Calculated properties

Li$_3$Hg (Fm$\bar{3}$m), biaxially strained by +1.6% in the (110) plane, cell otherwise fixed by GGA-PBEsol → mean distance to the nearest neighbour 2.825 Å, shortest distance from Hg to its first shell of neighbours 2.826 Å, longest distance from Hg to its first shell of neighbours 2.854 Å
Fe$_5$Co$_3$Ni$_2$ (Cmmm), -1% (001) biaxial strain by GGA-PBEsol → density of states within about 0.2 eV of the Fermi level 1.124 states/eV per atom, spin polarisation near the Fermi level -34.60 %, largest spin moment on one atom 2.473 μB, energy relative to the unstrained cell 0.572 meV/atom, mean in-plane stress, positive in tension -0.644 GPa
PbSnPCl (R3m) by GGA-PBEsol (remark: without LO-TO splitting) → top optical phonon 226 cm-1
In$_4$Al$_2$As$_3$Sb$_3$ (C2) by r2SCAN+rVV10 (remark: doubtful: it includes the strain energy of another functional's geometry) → energy of formation -0.3 eV/atom
CePbAl$_2$O$_6$ (R32), -1.2% (0001) biaxial strain by GGA-PBE → calculated smallest direct gap 0.399 eV
rock-salt LaAs (Fm-3m), +1% uniaxial strain along [111] by GGA-PBE (remark: without LO-TO splitting) → top optical phonon 122 cm-1
LiLaVO$_4$ (P4/nmm), NM calculation by GGA-PBE → volume 12 Å³/atom
CoNiSi$_2$ (Pmc2$_1$), +3% (010) biaxial strain by RPBE → calculated band gap 0.0 eV
columbite CaNb$_2$O$_6$, -0.75% (001) biaxial strain by PBE0@PBE → calculated band gap 6.4 eV
Sr$_2$ZrHfO$_6$ (Fm$\bar{3}$m) by GGA-PBE → hole mass (harmonic mean over directions) 1.222 m_e
WTiO$_4$ (P$\bar{4}$2$_1$m) by MS2 (remark: doubtful: the average over energy may be far from the value at the Fermi level itself, and can even change the other way) → density of states within about 0.4 eV of the Fermi level 0.475 states/eV per atom
Sc2InN3 (Immm), at 6 GPa by GGA-PBE → lattice constant a 3.221 Å, lattice constant b 4.542 Å, lattice constant c 9.587 Å, density 5.843 g/cm³, mean distance to the nearest neighbour 2.227 Å, shortest distance from Sc to its first shell of neighbours 2.205 Å
LaAlSe$_3$ (R$\bar{3}$c) by AM05 → mean electron mass 0.70 m_e
Sn3C2Ge (I-4m2), +2% uniaxial strain along [110] by GGA-PBEsol (remark: doubtful) → density of states within about 0.2 eV of the Fermi level 0.089 states/eV per atom
CaCl2-type CaBr$_2$ by GGA-PBE → volume 34 Å³/atom; vs measured: volume 32.74 Å³/atom (diffraction)
2H-SiC (P63mc), +2% biaxial strain in the (0001) plane by GGA-PBE (remark: without LO-TO splitting) → top optical phonon 802 cm-1; vs measured: unstrained SiC (3-layer polytype, F-43m): highest zone-centre phonon 795 cm⁻¹ (Raman)
berndtite (SnS$_2$) (P$\bar{3}$m1), +1% (0001) biaxial strain by DFT-LDA → energy relative to the unstrained cell 1.935 meV/atom, mean in-plane stress, positive in tension 1.452 GPa
hexagonal Li3P (P63/mmc) by PBE+D3 (remark: without LO-TO splitting) → top optical phonon 508 cm-1
MgHg$_2$ZnSe$_4$ (Pmm2) by HSE06@PBE → calculated band gap 1.0 eV
PtNiAl$_2$ (Pmn2$_1$) by GGA-PBE → lattice constant a 4.143 Å, lattice constant b 5.218 Å, lattice constant c 5.205 Å, density 9.084 g/cm³, mean distance to the nearest neighbour 2.510 Å, shortest distance from Al to its first shell of neighbours 2.479 Å
Pb3HfZr2O9 (Cmmm) by SevenNet-0 (machine-learned potential) → volume 15 Å³/atom
RbAu4Al6 (P-6m2), on the lattice of RbAu4In6 by r²SCAN → mean distance to the nearest neighbour 2.937 Å, mean distance from the Al site to its first shell of neighbours 3.057 Å
AgCl (Pm$\bar{3}$m) by HSE → calculated smallest direct gap 3.564 eV; vs measured: AgCl (Fm-3m): smallest direct gap 5.1 eV (roughly, at an unstated temperature, from the absorption edge)
ZrNb$_2$CN$_2$ (Immm) by GGA-PBEsol → calculated band gap 0.0 eV